DFT results

| formula | symmetry | case | functional | remark | result | observed |
|---|---|---|---|---|---|---|
| Cd1 Pb3 Sn1 Te5 (010) | Cm | 4.5 Å slab | HISS | - | computed smallest direct gap 1.940 eV | - |
| Fe$_{2}$AlB$_{2}$ MAB phase | - | - | r2SCAN | - | a-axis lattice constant 2.893 Å; lattice parameter b 10.93 Å; c-axis lattice parameter 2.864 Å; theoretical density 5.875 g/cm^3; mean nearest-neighbour distance 2.000 Å; mean bond length at the Al site for 2-fold coordination 2.250 Å | a = 2.926, b = 11.032, c = 2.868 Å (powder XRD, on the paper's own axes) |
| Bi1 In2 P1 | I$\bar{4}$2d | V$_\text{In}$ (q = 0), relative to the pure elements, supercell of 32 atoms | r2SCAN+SOC | doubtful: it includes the strain energy of another functional's geometry | ΔE$_{f}$ 2.28 eV | - |
| α-yttrium fluorosulfide (100) | P4/nmm | 9.3 Å slab | r2SCAN | - | surface formation energy 0.90 J/m2 | - |
| Pd1 Ta1 | P4/nmm | - | MGGAC | - | computed E$_{gap}$ 0.00 eV | - |
| ordered ScPtGa$_{1.5}$Al$_{0.5}$ (010) | Cm | 6.3 Å slab | optB88-vdW | doubtful: it includes the strain energy of another functional's geometry | surface formation energy 1.64 J/m2 | - |
| Hf2V3Fe | P63/mmc | - | PET-OMat-S (machine-learned potential) | - | volume per atom 15.7 A^3/atom | - |
| V$_{3}$S$_{4}$ (trivanadium tetrasulfide) | P6$_{3}$/m | - | OFR2 | - | density of states within about 0.4 eV of the Fermi energy 0.551 states/eV per atom | - |
| Al3 Co1 Nb2 (10$\bar{1}$0) | P6$_{3}$/mmc | 13.3 Å slab | HSE06 | - | computed E$_{gap}$ 0.00 eV | - |
| Ga1 Sr2 Te4 | P2$_{1}$/m | - | r2SCAN | - | mean bond length at the Ga site for 4-fold coordination 2.622 Å | - |
| O6 Sb1 Sr2 Y1 (11$\bar{2}$0) | R$\bar{3}$ | 5.9 Å slab | r2SCAN+D3(BJ)-ATM | - | computed smallest direct gap 2.973 eV | - |
| In1 Mg1 Sc2 | C2/m | - | r2SCAN | - | volume per atom 22.4 A^3/atom | - |
| PtNiCuAl | Pmmm | - | SOGGA11 | - | density of states within about 0.4 eV of the Fermi energy 0.339 states/eV per atom | - |
| K1 Lu1 O2 (11$\bar{2}$0) | P6$_{3}$/mmc | 8.4 Å slab | HISS+SOC | - | electron affinity 0.77 eV | - |
| SrMgAu2Ge2 | C2/m | Cu substituting for Au, 1 in 8 | vdW-DF2 | doubtful: it includes the strain energy of another functional's geometry | energy of substitution 0.33 eV | - |
| Bi2 O5 Sr2 | P2$_{1}$/c | V$_\text{Bi}$ (q = 0), relative to the pure elements, supercell of 36 atoms | r2SCAN | - | ΔE$_{f}$ 5.21 eV | - |